DFT results

Co3Ni2Si10 (space group Immm), -3% biaxial strain in the (100) plane
functional: revPBE
remark: doubtful: the k-mesh, or the interpolation on it, may be too coarse
density of states N(E) averaged over approximately E_F ± 0.4 eV: 0.213 states/eV per atom

Fe₆SnGe₂Si₃ (space group P3m1, no. 156), +2.4% uniaxial strain along [0001]
functional: PBEsol
density of states N(E) averaged over approximately E_F ± 0.4 eV: 0.851 states/eV per atom
degree of spin polarisation around E_F: -57.62 %
largest atomic spin magnetic moment: 1.250 μ_B
applied uniaxial stress (σ > 0 for tension): 4.891 GPa

Ca₃P₂As₄Cl₄ (space group P3m1, no. 156), on the lattice of Pb3P2As4Cl4
functional: optB88-vdW
remark: doubtful
density of states N(E) averaged over approximately E_F ± 0.4 eV: 0.430 states/eV per atom

PdNi (space group P-6m2), spins alternating (0001) planes
functional: PBE
remark: doubtful
density of states N(E) averaged over approximately E_F ± 0.4 eV: 1.872 states/eV per atom

HfZr₂N₃ (space group C2/m, no. 12), -2% uniaxial strain along [001]
functional: PBEsol
density of states N(E) averaged over approximately E_F ± 0.4 eV: 0.312 states/eV per atom
energy difference ΔE with respect to the unstrained lattice: 5.327 meV atom⁻¹
applied uniaxial stress (σ > 0 for tension): -7.442 GPa

MnFeNi₂ (space group Pmmm, no. 47), +1.5% biaxial strain in the (010) plane
functional: PBEsol
density of states N(E) averaged over approximately E_F ± 0.4 eV: 0.943 states/eV per atom
largest atomic spin magnetic moment: 2.930 μ_B
energy difference ΔE with respect to the unstrained lattice: 3.453 meV atom⁻¹
avg. in-plane stress (+ = tension): 3.357 GPa

ZrNb₅C₆ (space group C2/m, no. 12)
functional: PBE
density of states N(E) averaged over approximately E_F ± 0.4 eV: 0.356 states/eV per atom

TaW₃S₆Te₂ (space group P3m1, no. 156), +1.5% uniaxial strain along [1-100]
functional: rev-vdW-DF2
remark: doubtful
density of states N(E) averaged over approximately E_F ± 0.4 eV: 0.247 states/eV per atom

HfTa₂Nb₃C₆ (space group Cm, no. 8), +3% biaxial strain in the (100) plane
functional: PBE
density of states N(E) averaged over approximately E_F ± 0.4 eV: 0.331 states/eV per atom

PtGa (space group P4/mmm, no. 123)
functional: r2SCAN
density of states N(E) averaged over approximately E_F ± 0.4 eV: 0.315 states/eV per atom

Ta₂NbWSe₈ (space group P2/m, no. 10)
functional: PBEsol
density of states N(E) averaged over approximately E_F ± 0.4 eV: 0.632 states/eV per atom

TaSiC₂ (space group P3m1, no. 156), +3% biaxial strain in the (0001) plane
functional: PBE
density of states N(E) averaged over approximately E_F ± 0.4 eV: 0.270 states/eV per atom

In3Al3P3Sb2As (space group Amm2)
functional: PBE+D4
density of states N(E) averaged over approximately E_F ± 0.4 eV: 0.037 states/eV per atom

ordered Sn₀.₁₂₅Si₀.₈₇₅ (space group P2₁/m, no. 11), -1.6% uniaxial strain along [001]
functional: GFN1-xTB (tight binding)
density of states N(E) averaged over approximately E_F ± 0.4 eV: 0.123 states/eV per atom
energy difference ΔE with respect to the unstrained lattice: 2.109 meV atom⁻¹
applied uniaxial stress (σ > 0 for tension): -1.930 GPa

ZrNbN₂ (space group Pmmn, no. 59)
functional: rev-vdW-DF2
density of states N(E) averaged over approximately E_F ± 0.4 eV: 0.359 states/eV per atom

ZrFe₆Ge₆ (space group P6/mmm, no. 191), +1.2% biaxial strain in the (11-20) plane
functional: r2SCAN
density of states N(E) averaged over approximately E_F ± 0.4 eV: 0.476 states/eV per atom
degree of spin polarisation around E_F: -19.12 %
largest atomic spin magnetic moment: 2.575 μ_B
energy difference ΔE with respect to the unstrained lattice: 3.613 meV atom⁻¹
avg. in-plane stress (+ = tension): 3.414 GPa
experiment: unstrained ZrFe6Ge6 (P6/mmm): ordered moment 1.96 μB (for Fe, 2 K, powder neutron diffraction)